We ran r2SCAN on tetragonal CoFePt6 [#139] (remark: doubtful: it includes the strain energy of another functional's geometry) and found that its ΔHf is -0.20 eV per atom. When orthorhombic TiW2HfSi4 [#25] is calculated with PBE, the density of electronic states g(E) within roughly 0.2 eV on either side of the Fermi level is 0.394 states/eV per atom. When a two-dimensional crystal of Nb2Se3S (under an in-plane biaxial strain of +1.5%) is calculated with GFN1-xTB (tight binding), the density of electronic states g(E) within roughly 0.2 eV on either side of the Fermi level is 1.407 states/eV per atom, the E_strain is 3.059 meV per atom and the avg. in-plane σ2D (tension > 0) is 0.932 N/m. When monoclinic GeHf5N8 [#6] is calculated with SevenNet-0 (machine-learned potential), the isotropic shear modulus μ (Hill approximation) is 43.06 GPa, the modulus of elasticity (Hill average) is 115.4 GPa, the ν (Hill average) is 0.340, the longitudinal wave speed cL in a polycrystal is 4.614 km/s, the shear sound speed (polycrystalline) is 2.272 km/s and the Debye temperature from elastic wave velocities is 305.8 K. Experiment gives HfRh3 (Pm-3m) a melting point of 2278 K (quoted from Okamoto's review of the experimental Hf-Rh phase diagram). When HfRh3 [Pm-3m] is calculated with r2SCAN, the density of electronic states g(E) within roughly 0.2 eV on either side of the Fermi level is 0.800 states/eV per atom, the average band velocity magnitude at EF is 4.646 10⁵ m/s and the melting temperature is 2216 K. When rhombohedral H2TaNbO6 [#146] is calculated with LAK, the calculated VBM–CBM gap is 3.19 eV. We ran LAK on tetragonal Hf2Ti2VN5 [#139] and found that its density of electronic states g(E) within roughly 0.2 eV on either side of the Fermi level is 0.456 states/eV per atom. When rhombohedral Ti2Pt2GeSi [#160] (+0.8% (0001) biaxial strain) is calculated with PBE, the unit-cell parameter a is 4.235 Å, the c is 20.48 Å, the crystal density is 9.183 g/cc, the nearest-neighbor distance averaged over all atoms is 2.553 Å, the smallest first-neighbour distance of silicon is 2.532 Å and the longest Si bond length in the first coordination shell is 2.574 Å. When monoclinic Au4N3F3 [#5] is calculated with PBE (remark: doubtful: the gap is so narrow that the bands may be crossed or inverted), the calculated Eg (direct) is 0.283 eV. We ran SevenNet-l3i5 (machine-learned potential) on GeCSi6 [Pm] (-3% biaxial strain in the (001) plane) and found that its E_strain is 12.85 meV per atom and its ⟨σ∥⟩ (tension positive) is -3.743 GPa. We ran PBE on hexagonal IrCu [#187] and found that its Debye temperature from elastic wave velocities is 325.6 K. We ran PET-OMat-S (machine-learned potential) on cubic YHg [#221] ((001)-plane biaxial strain: +2%, cell clamped out of plane) and found that its E_strain is 8.538 meV per atom and its ⟨σ∥⟩ (tension positive) is 2.537 GPa. When SbBP2 [P-3m1] is calculated with SCAN, the calculated VBM–CBM gap is 0.00 eV. We ran PBEsol on ScInGa2O6 [Cm] (+2% biaxial strain in the (001) plane) and found that its electron effective mass m* is 0.29 mₑ. We ran LAK on RuGe [P63/mmc] and found that its total energy with respect to the P213 structure is 440.1 meV per atom. Experimentally, InN (P63mc) has a volume of 15.39 Å³/atom (diffraction). We ran LDA on rocksalt indium nitride [#225] (relaxed from Cmcm) and found that its mean atomic volume is 12.4 A^3/atom. We ran CHGNet 0.3.0 (machine-learned potential) on monoclinic GaAlAs2 [#8] (-1.5% strain applied along the [100] axis) and found that its mean atomic volume is 23.6 A^3/atom. When monoclinic Si3CO8 [#5] (-0.75% (001) biaxial strain) is calculated with PBEsol, the electron effective mass m* is 0.52 mₑ. We ran vdW-DF-cx on monoclinic Li5SbO5 [#12] and found that its direction-averaged hole mass mh (harmonic mean) is 1.596 mₑ. When HfZrSiO6 [P3m1] is calculated with MACE-MPA-0 (machine-learned potential) (remark: without LO-TO splitting), the highest Γ-point phonon frequency is 794 cm⁻¹. We ran LDA on TiNbSi2 [P4/mmm] and found that its mean atomic volume is 16.0 A^3/atom. Experimentally, PbGeO3 (R-3) has a volume of 17.08 Å³/atom (293 K, diffraction). When PbGeO3 [Pm-3m] is calculated with PBE, the mean atomic volume is 11.8 A^3/atom. When hexagonal WReS2Te2 [#187] is calculated with LDA (remark: doubtful: it includes the strain energy of another functional's geometry), the ΔHf is -0.36 eV per atom. When CoAuAg2 [Pmm2] (on the lattice of IrAuAg2) is calculated with LAK (remark: doubtful), the average band velocity magnitude at EF is 6.554 10⁵ m/s. We ran SCAN on tetragonal ScAlN2 [#123] (at the lattice parameters of ScGaN2) and found that its calculated Eg (direct) is 1.214 eV. We ran optB88-vdW on MoSSe [P3m1] (on the lattice of HfSSe) (remark: doubtful) and found that its density of electronic states g(E) within roughly 0.2 eV on either side of the Fermi level is 0.730 states/eV per atom. Experiment gives Cs2SnCl6 (Fm-3m) at ambient pressure a volume of 30.78 Å³/atom (diffraction). When vacancy-ordered double perovskite cesium hexachlorostannate [#225] (P = 1 GPa) is calculated with PET-OMAD-S (machine-learned potential), the mean atomic volume is 28.6 A^3/atom. Experimentally, NbC (Fm-3m) at ambient pressure has a volume of 11.16 Å³/atom (diffraction). We ran MEAM (force field) on rocksalt niobium carbide [#225] (P = 1.5 GPa) and found that its mean atomic volume is 11.8 A^3/atom. We ran PBE on trigonal HfZrAlN3 [#156] and found that its crystal density is 8.586 g/cc, its nearest-neighbor distance averaged over all atoms is 2.163 Å, its unit-cell parameter a is 3.120 Å, its c is 7.769 Å and its average distance from the Al site to its 6 nearest neighbors is 2.124 Å. Experimentally, unstrained WMoS4 (alloy, P63/mmc) has a band gap of 1.4 eV (photoluminescence at ambient conditions). We ran GW (G0W0 from PBE) on hexagonal WMoS4 [#187] (+1.5% (0001) biaxial strain) and found that its calculated VBM–CBM gap is 1.19 eV. We ran LDA on rhombohedral Ga5P2As3 [#160] and found that its mean atomic volume is 21.0 A^3/atom. We ran PBEsol on tetragonal Ga4PAs2Sb [#121] and found that its wavenumber of the lowest-lying optical phonon at the Brillouin zone centre (negative if imaginary) is 69.01 cm⁻¹.